compound & space group & case & theory & remark & result & experimental value \\
\hline
PdZr$_2$As$_3$ & P-4m2, No. 115 & - & BEEF-vdW & - & density of states within about 0.4 eV of the Fermi level 0.459 states/eV per atom & - \\
Al2CO & R-3m & at 6 GPa & DFT (PBEsol) & without LO-TO splitting & top optical phonon 790 cm⁻¹ & - \\
RhMo$_2$Ta$_3$ & P4/mmm, No. 123 & - & PET-OMAD-S (machine-learned potential) & - & volume 16 Å³ per atom & - \\
LaAlCl6 & Fm-3m & - & DD-RSH-CAM & doubtful: the k-points may have missed a band edge, or a crossing of bands & calculated smallest direct gap 7.569 eV & - \\
Ag$_2$Ba$_2$S$_2$Se & C2/m, No. 12 & (001) in-plane biaxial strain of -1.5% & hybrid DFT (HSE06) & - & longest distance from Ba to its first shell of neighbours 3.740 Å; strain normal to the (001) plane 0.920 % & - \\
SnSrSSe & P4/mmm, No. 123 & - & DFT (r2SCAN) & without LO-TO splitting & top optical phonon 220 cm⁻¹ & - \\
Ag$_8$TiZrSc$_2$ & I4/mmm, No. 139 & - & rVV10 & doubtful: it includes the strain energy of another functional's geometry & energy of mixing from ScTiAg4 and ScZrAg4 in the P4/mmm structure -1.314 meV/atom & - \\
CdMg$_2$P$_2$ & P3m1, No. 156 & - & DFT (PBEsol) & - & energy of formation -0.4 eV per atom & - \\
HfZrMo2Ge2 & I4mm & - & DFT (PBEsol) & - & bulk modulus 173 GPa & - \\
Si$_5$C$_3$Ge$_2$ & I-4m2, No. 119 & - & DFT (LDA) & doubtful: it includes the strain energy of another functional's geometry & energy of formation 0.2 eV per atom & - \\
zinc-blende CdSe & F-43m, No. 216 & (111) in-plane biaxial strain of +3% & WC & - & volume 29 Å³ per atom & unstrained CdSe (P63mc): volume = 28.05 Å³/atom (diffraction) \\
Zn$_2$PtCa & P4/mmm, No. 123 & - & r2SCAN+SOC & doubtful & mean Fermi velocity 7.651 10⁵ m/s & - \\